Simulation summary

With DFT-HSE06, we obtain for a H_i^{0} center in IrLiNa2Cl6 (R3) (40-atom cell, from the pure elements) (remark: doubtful: it includes the strain energy of another functional's geometry) a formation energy of 1.38 eV. With optB86b-vdW, we obtain for B19 PtV a density of states within about 0.2 eV of the Fermi level of 1.009 states/eV per atom and a mean Fermi velocity of 3.147 10⁵ m/s. With DFT-r2SCAN, we obtain for a Ga_Ge center (site 1 of 2) in Ru2LaSrGe2 (P4mm) (1 in 8) a lattice constant a of 4.375 Å, a lattice constant c of 7.173 Å, a mean distance from the doped site to its 4 nearest neighbours of 2.543 Å and a change in volume per atom of 0.654 %. With DFT-PBEsol, we obtain for a (0001) slab of C40 niobium digermanide (9.0 Å film) a calculated band gap of 0.00 eV. In experiments on bulk NbGe2 (P6222), the band gap is 0 eV (a metal, no gap). With SevenNet-0 (machine-learned potential), we obtain for an O_N center (site 3 of 8) in Al3Ga4InN8 (Pm) (1 in 16) a substitution energy of -2.06 eV. With HISS, we obtain for a (110) slab of Al2NiIr2Ru3 (P4/mmm) (9.6 Å film) (remark: doubtful: it includes the strain energy of another functional's geometry) a surface energy of 3.01 J/m2. Calculations on Zr7TiSi4 (Amm2) with PET-OMat-S (machine-learned potential) yield a shear modulus (Hill average) of 84.35 GPa, a Young's modulus (Hill average) of 205.9 GPa, a highest zone-centre vibration of the computed cell of 341.8 cm⁻¹, an energy of mixing from Zr2Si and Ti2Si in the I4/mcm structure of 20.94 meV/atom, a Poisson's ratio (Hill average) of 0.221 and a longitudinal speed of sound in a polycrystal of 6.365 km/s. With DFT-HSE06, we obtain for a (010) slab of CuSc3 (Pnma) (8.7 Å film) (remark: doubtful) a work function of 3.39 eV. With DFT-r2SCAN, we obtain for a Cu_Fe center in L12 Fe3Ge (1 in 24) a density of states within about 0.4 eV of the Fermi level of 0.465 states/eV per atom, a spin polarisation near the Fermi level of -13.59 %, a net spin moment of the cell of 60.39 μB and a largest spin moment on one atom of 2.777 μB. With DFT-r2SCAN, we obtain for a (11-20) slab of Ag2LaCa2Ge2 (R-3m) (9.1 Å film) a mean distance to the nearest neighbour of 2.816 Å, a distance between the film's outermost nuclei of 7.636 Å and a shortest distance between two atoms of 2.621 Å. With HISS, we obtain for a (110) slab of Al4GaY5 (P4/mmm) (10.1 Å film) a density of states within about 0.2 eV of the Fermi level of 0.419 states/eV per atom. Calculations on the (110) surface of Ta4MoVC6 (C2/m) (8.8 Å film) with DFT-HSE06 yield a density of states within about 0.2 eV of the Fermi level of 0.341 states/eV per atom. Calculations on a Nb_Ta center (site 1 of 2) in MoTa2HfC3 (R3m) (1 in 8) with DFT-r2SCAN yield a substitution energy of 0.17 eV. Calculations on a Va_Ti^{0} center in MnTiTe4 (P-3m1) (24-atom cell, from the pure elements) with rVV10 yield a formation energy of 3.00 eV. Calculations on In2WMoO8 (P-1) with PBEsol+DMFT yield a largest lasting moment of a d shell in the paramagnet of 1.705 μB and a largest instantaneous moment of a d shell of 2.118 μB. With vdW-DF, we obtain for a sheet of Ti2Hf3S4Se6 (Cm) (1 layer) a calculated smallest direct gap of 0.265 eV.